DFT results

We ran GGA-PBE on Si3Ge2Sn (P3m1) (+2% uniaxial strain along [1-100], other dimensions held) and found that its mean nearest-neighbour (NN) spacing is 2.461 Å, its shortest Ge–neighbor distance in the first coordination shell is 2.412 Å and its distance from germanium to the furthest atom in its first coordination sphere is 2.593 Å.
We ran GGA-PBE on cubic RbH (Fm-3m) (using the KH cell parameters) and found that its average high-frequency dielectric constant is 2.979, its n_avg (long-wavelength limit, mean over directions) is 1.726 and its extraordinary minus ordinary refractive index is 0.000.
When orthorhombic NiCo2VSi2 (Pmn2_1) (under 6 GPa) is calculated with r²SCAN, the density of states N(E) averaged over approximately EF ± 0.4 eV is 0.890 states/eV per atom.
We ran GGA-PBEsol on orthorhombic Zn2Mg2TeSe3 (Fmm2) and found that its calculated energy gap is 1.42 eV.
We ran r²SCAN on RbLaCrO4 (Pbcm) and found that its highest spin moment of any atom is 2.040 μ_B.
When t-Te is calculated with PBE+D3+SOC (remark: without LO-TO splitting), the highest-frequency Γ mode without LO–TO splitting is 129 cm⁻¹. In experiments on it, the highest zone-centre phonon is 142 cm⁻¹ (crystalline tellurium, Raman scattering).
When L12 Ni3Mn (Pm-3m) is calculated with WC, the density of states N(E) averaged over approximately EF ± 0.2 eV is 1.150 states/eV per atom, the mean Fermi speed is 2.364 10⁵ m/s, the spin polarisation in the vicinity of the Fermi level is 14.21 % and the highest spin moment of any atom is 2.961 μ_B. In experiments on it, the ordered moment is 3.15 μB (for Mn, atomically ordered alloy, approximate value).
We ran vdW-DF-cx on tetragonal GaTlSb2 (P-4m2) and found that its compression modulus is 39 GPa.
We ran HSE06@PBE on rhombohedral Bi2LiKO6 (R3) and found that its calculated smallest direct gap is 0.968 eV.
We ran Stillinger-Weber (force field) on trigonal Zn3HgS3Se (P3m1) and found that its lowest zone-center optical phonon frequency (negative if imaginary) is 51.45 cm⁻¹.
When cubic AlNiMo2 (Fm-3m) (under 6 GPa) is calculated with r²SCAN, the density of states N(E) averaged over approximately EF ± 0.2 eV is 0.748 states/eV per atom and the mean Fermi speed is 3.649 10⁵ m/s.
When monoclinic SnGe2Se3 (Cm) is calculated with GW (G0W0@PBE) (remark: doubtful: the step to a band edge, which was taken from another method's bands, may not hold here), the calculated smallest direct gap is 0.168 eV.